First-principles data

With r2SCAN+rVV10, we obtain for an atomically thin sheet of ordered GaTe0.5Se0.5 (remark: doubtful) an ionization energy of 5.71 eV. Calculations on an atomically thin sheet of lead bromide (two layers, parallel, Br over Pb) with r²SCAN yield an ionization energy of 7.24 eV. Calculations on ordered Al0.5Ga0.5P0.5As0.5 (R3m) (2 + 2 superlattice) with MACE-MPA-0 (machine-learned potential) yield a formation energy of -0.47 eV per atom. With HSE06@PBE, we obtain for an atomically thin sheet of ordered InSe0.5S0.5 (two layers, turned 180°, S over In) a calculated smallest direct gap of 1.908 eV. With GGA-PBE, we obtain for TaVC2 (tantalum vanadium carbide) (P-6m2) a density of 10.07 g/cm³, a mean distance to the nearest neighbour of 2.176 Å, a lattice constant a of 2.966 Å, a lattice constant c of 5.538 Å and a mean distance from V to its 6 nearest neighbours of 2.149 Å. Calculations on ordered ZnSe0.5Te0.25S0.25 (Pm) (2 + 2 superlattice) with GGA-PBEsol yield an electron effective mass of 0.11 electron masses. Calculations on Cu2TlInSe4 (I-4) with PET-OMat-S (machine-learned potential) yield a formation energy of -0.33 eV per atom. Calculations on TaVNb2As2P2 (Pmm2) (1 + 1 superlattice) with GGA-PBEsol yield a calculated band gap of 0.00 eV. With PET-OMat-S (machine-learned potential), we obtain for Zn4S2TeSe (P-4m2) (1 + 1 superlattice) a shear modulus (Hill average) of 27.19 GPa, a Young's modulus (Hill average) of 70.31 GPa, an elastic constant C11 of 103.0 GPa, an elastic constant C12 of 22.92 GPa, an elastic constant C13 of 44.87 GPa and an elastic constant C33 of 78.31 GPa. With GGA-PBEsol, we obtain for ordered NiPtGe0.5Si1.5 (Pm) (1 + 1 superlattice) a volume of 13.7 Å³ per atom. Calculations on ScNbSi2 (scandium niobium silicide) (Pmn21) with PET-OMAD-S (machine-learned potential) yield a bulk modulus of 134 GPa. With GGA-PBEsol, we obtain for Cd2ZnN2 (I4/mmm) a density of states within about 0.4 eV of the Fermi level of 0.096 states/eV per atom. With PET-OMat-S (machine-learned potential), we obtain for intermetallic IrNiCu2 (P3m1) a bulk modulus of 191 GPa. With GGA-PBEsol, we obtain for ordered Sn0.5Ge0.5Te (P3m1) (3 + 3 superlattice) a density of 6.467 g/cm³, a mean distance to the nearest neighbour of 2.951 Å, a lattice constant a of 4.290 Å, a lattice constant c of 21.58 Å, a mean distance from Ge to its 6 nearest neighbours of 2.994 Å and a mean distance from Sn to its 6 nearest neighbours of 3.140 Å. With DFT-LDA, we obtain for a sheet of CoO2 (two layers, parallel, O over Co) a density of states within about 0.2 eV of the Fermi level of 0.848 states/eV per atom, a spin polarisation near the Fermi level of -53.04 % and a largest spin moment on one atom of 0.651 μB. With PBE+D3(BJ), we obtain for NbMoSe4 (P-6m2) a density of 6.853 g/cm³, a mean distance to the nearest neighbour of 2.561 Å, a lattice constant a of 3.349 Å, a lattice constant c of 12.59 Å and a mean distance from Se to its 3 nearest neighbours of 2.561 Å. With r²SCAN, we obtain for ordered InMg0.5Zn0.5SiN3 (P1) (2 + 2 superlattice) (remark: doubtful) a hole mass (harmonic mean over directions) of 0.954 m_e. Calculations on face-centered cubic cobalt with LDA (VWN) yield a magnetic moment of 1.61 μB per atom. Measurements on it find a saturation moment per atom of 1.7 μB (close-packed cubic). Calculations on ordered Sn0.5Ge0.5C (P63mc) with GGA-PBEsol yield an electron effective mass of 0.15 electron masses. With PET-OMat-S (machine-learned potential), we obtain for PtNiGe2 (Pmc21) a formation energy of -0.38 eV per atom. Calculations on cubic gallium arsenide with GFN1-xTB (tight binding) yield a volume of 24.1 Å³ per atom. Experimentally, it has a volume of 22.59 Å³/atom (diffraction). Calculations on intermetallic Cu2AgIn (P4/mmm) with PET-MAD-S 1.6 (machine-learned potential) yield a volume of 15.3 Å³ per atom. With SevenNet-0 (machine-learned potential), we obtain for ordered AgIn0.5Ga0.5Se2 (I-4) (3 + 3 superlattice) a volume of 27.4 Å³ per atom. Calculations on ordered In0.5Al0.5Sb0.5As0.5 (R3m) with optB88-vdW (remark: doubtful: it includes the strain energy of another functional's geometry) yield a formation energy of -0.27 eV per atom.